First-principles data

γ′-AlPt3 by PBE -> average volume per atom 15 Å3/atom
Pt5Co4Fe3 [Pmmm] by PBE -> average volume per atom 13 Å3/atom
VPbKO4 [Pnma] by PBE+U -> average volume per atom 17 Å3/atom
Mg2GeZnO4 [Amm2] by MACE-MPA-0 (machine-learned potential) -> average volume per atom 14 Å3/atom
orthorhombic TaNaO3 [Pnma] by PET-OMAD-S+D3(BJ) (machine-learned potential) -> average volume per atom 12 Å3/atom; vs lab value: volume = 12.54 Å³/atom (diffraction)
Al2In3As3Sb2 [R3m] by PET-OMat-S (machine-learned potential) -> average volume per atom 30 Å3/atom
lanarkite-type MoPb2O5, -2% uniaxial strain along [010] by r2SCAN -> average volume per atom 17 Å3/atom; vs lab value: unstrained MoPb2O5 (C2/m): volume = 16.98 Å³/atom (diffraction)
PbAs2O2Te2 [R-3m] by PBE+rVV10L -> average volume per atom 21 Å3/atom
InBPSb [R3m], at 6 GPa by MACE-MPA-0 (machine-learned potential) -> average volume per atom 21 Å3/atom
PbSn2Si5 [Pm], +3.6% biaxial strain in the (001) plane by SevenNet-0 (machine-learned potential) -> average volume per atom 27 Å3/atom
Al4In3P3As4 [R3m], at 1.5 GPa by PET-OMAD-S+D3(BJ) (machine-learned potential) -> average volume per atom 23 Å3/atom
PtCo3Si4 [R3], at 4 GPa by PET-MAD-S 1.6 (machine-learned potential) -> average volume per atom 11 Å3/atom
Zr6CO [P312] by PBEsol -> average volume per atom 18 Å3/atom
SiO2 [P6322] by non-SCC DFTB (tight binding) -> average volume per atom 15 Å3/atom; vs lab value: SiO2 (P3221): volume = 12.54 Å³/atom (diffraction)
ordered InP0.5As0.5 [P-4m2] by PET-MAD-S 1.6 (machine-learned potential) -> average volume per atom 27 Å3/atom
ordered Sn0.5Ge0.5O2 [Cmmm], +1.5% uniaxial strain along [010] by PBE -> average volume per atom 11 Å3/atom